Simulation summary

1. Rb2InGaAs2O in P1: DFT-HSE06 V/N 26.4 Å^3/atom
2. LaNbO4 (lanthanum niobate) in I41/a: DFT-PBEsol heat of formation -3.23 eV atom⁻¹
3. In3Al2P3Sb2 in Cm, point defect N_P (site 3 of 3), 1 of 9 replaced: DSH computed largest eigenvalue gap in the neighborhood of the Fermi level 0.726 eV, computed ε(lowest unoccupied) − ε(highest occupied) 0.726 eV
4. BaPd2Ge in R-3m, (11-20) slab, thickness t = 4.4 Å: rMS-RPBEl DOS near EF (about ±0.2 eV) 0.323 states/eV per atom
5. anatase TiO2 in I41/amd, (101) surface, 10.5 Å film: DFT-PBEsol computed band-gap energy 2.54 eV; vs expt.: bulk TiO2 (anatase, I41/amd): band gap = 3.27 eV (powder, UV-Vis diffuse reflectance)
6. IrPt in I41/amd, (001) slab, thickness t = 3.9 Å: DFT-HSE06 (remark: doubtful: it includes the strain energy of another functional's geometry) surface energy 2.62 J/m²
7. YAuSi in P-6m2: r2SCAN+SOC DOS near EF (about ±0.2 eV) 0.477 states/eV per atom, ⟨vF⟩ 5.398 10⁵ m/s
8. U2SO3Cl4 in R3m: r2SCAN+D3(BJ) (remark: doubtful) CBM effective mass 6.92 m_e
9. CdZn2S2Te in P3m1, neutral S vacancy (next to 1 Cd and 3 Zn), 24-atom cell: DD-PBE0 computed largest eigenvalue gap in the neighborhood of the Fermi level 1.765 eV, computed ε(lowest unoccupied) − ε(highest occupied) 1.765 eV
10. orthorhombic yttrium nickelate, (001) slab, thickness t = 5.1 Å: DFT-r2SCAN magnetic moment per atom 0.20 μ_B/atom
11. TaIr2Ga in P4/mmm, neutral point defect H_i, 32-site supercell, all Δμ = 0 relative to the elemental phases: DFT (LDA) (remark: doubtful: it includes the strain energy of another functional's geometry) E_form -0.32 eV
12. MgHg3ZnTe5 in R3m, (11-20) surface, 6.8 Å film: DFT-PBEsol electron affinity χ 3.92 eV
13. NbGe2 (niobium digermanide) in P6422: OFR2 (remark: doubtful: it includes the strain energy of another functional's geometry) heat of formation -0.34 eV atom⁻¹; vs expt.: formation enthalpy = -87.1 kJ/mol (hexagonal, 298 K, derived from disproportionation temperature and thermodynamic data)
14. SrPt4P6 in C2/c: DFT-PBEsol CBM effective mass 0.29 m_e
15. CaYPd6 in P-6m2, neutral point defect Ca_i, simulation box of 24 atoms: DFT-PBEsol DOS near EF (about ±0.4 eV) 0.424 states/eV per atom
16. Mg2ScZn in P4mm, (110) slab, thickness t = 8.9 Å: DFT (LDA) (remark: doubtful) DOS near EF (about ±0.2 eV) 0.848 states/eV per atom
17. Ca2Ni3GaSi4 in P-4m2, point defect Sr_Ca, 1 of 8 replaced: DFT-HSE06 (remark: doubtful: the cells may differ in a second way, such as a distortion that only some of them made, so their differences needn't come from the stated change) substitution energy E_sub 0.39 eV
18. Co3AuSn2 in P-3m1, (10-10) slab, thickness t = 3.7 Å: DFT-r2SCAN surface energy 0.84 J/m²
19. La2PdAgGe2 in P-6m2, neutral point defect V_Pd, simulation box of 24 atoms: DFT-HSE06 DOS near EF (about ±0.4 eV) 0.395 states/eV per atom
20. In7GaSe8, neutral Se-on-In antisite (site 1 of 3) in a sheet, 32-atom cell: DFT-r2SCAN separation of the outermost nuclei along the surface normal 5.876 angstrom, mean outward NN displacement Δr around the defect 0.134 angstrom, maximum host-atom displacement 0.897 angstrom
21. InSn2Se4 in I-42d, neutral point defect V_In, simulation box of 28 atoms: DFT-PBEsol DOS near EF (about ±0.4 eV) 0.364 states/eV per atom
22. Li9NS3 in Pm-3m, neutral N-on-S antisite, 52-atom cell: TASK total spin magnetic moment of the cell 1 μB, largest local magnetic moment (spin contribution) 0.561 μB
23. Hg3Zn5S4Te4 in Pm, neutral point defect S_Te (site 3 of 4), simulation box of 32 atoms: DFT-PBEsol computed ε(lowest unoccupied) − ε(highest occupied) 0.000 eV
24. TaNbP2 in Pc, neutral P vacancy (next to 1 Nb and 5 Ta), 32-atom cell, from the pure elements: MACE-MPA-0 (machine-learned potential) E_form 3.35 eV